compound; symmetry; system; theory; remark; result; observed
monoclinic Mo4SSe7; Pm; -; PBE+D3(BJ); -; "a 5.643 Å; lattice parameter b 3.259 Å; c 12.65 Å"; -
D022 titanium trialuminide (100) surface; -; thickness t = 3.8 Å; LDA; -; E_vac − EF 4.03 eV; -
monoclinic Lu2GaAlO6 (lutetium gallium aluminum oxide); C2/m; -; GGA-PBE; -; "crystallographic density Dx 8.054 g/cm^3; mean NN distance 1.988 Å; a 11.49 Å; lattice parameter b 3.200 Å; c 6.096 Å; lattice angle β of the conventional cell 93.14 deg"; -
monoclinic W2S3Se; Pm; nanosheet, 1 monolayer; rev-vdW-DF2; -; cleaving energy 0.36 J/m2; -
HfZr; P-6m2; (11-20) surface, 6.4 Å film; MACE-MPA-0 (machine-learned potential); -; surface energy σ 1.73 J/m2; -
rhombohedral HfTiC2 (hafnium titanium carbide); R-3m; neutral point defect Ti(Hf), 28-atom supercell, elemental reference states; r²SCAN+rVV10; doubtful: it includes the strain energy of another functional's geometry; defect formation energy 0.07 eV; -
B2 HfOs; -; -; MACE-MPA-0 (machine-learned potential); -; cell volume per atom 17.2 Å³ per atom; volume 16.99 Å³/atom (diffraction)
PbCdSTe; R3m; (11-20) surface, 6.4 Å film; HSE06@PBE; -; VBM depth below vacuum 5.49 eV; -
cubic NiAsSe; P213; -; GGA-PBE; -; theoretical electronic band gap 0.00 eV; -
cubic Mg-Ag compound MgAg2; Fd-3m; -; LDA; -; ΔEf -0.11 eV atom⁻¹; -
orthorhombic VOCl (vanadium(III) oxychloride); Pmmn; -; r²SCAN+D3(BJ); -; cell volume per atom 16.3 Å³ per atom; volume 16.44 Å³/atom (diffraction)
monoclinic AlTaO4 (aluminum tantalate); C2/m; -; GGA-PBE; -; theoretical electronic band gap 4.20 eV; -
hexagonal MoSiC2 (11-20) surface; P63mc; thickness t = 4.7 Å; GGA-PBE; -; E_vac − EF 4.67 eV; -
tetragonal Cr-Ni compound CrNi3 (100) surface; I4/mmm; thickness t = 6.9 Å; GGA-PBE; "not the ground state; doubtful: it includes the strain energy of another functional's geometry"; surface energy σ 2.39 J/m2; -
Si3H; -; nanosheet, Br-terminated in place of the outermost H; GGA-PBE; -; VBM depth below vacuum 5.37 eV; -
ZrTiN2; R-3m; (10-10) surface, 3.6 Å film; LDA; -; surface energy σ 3.10 J/m2; -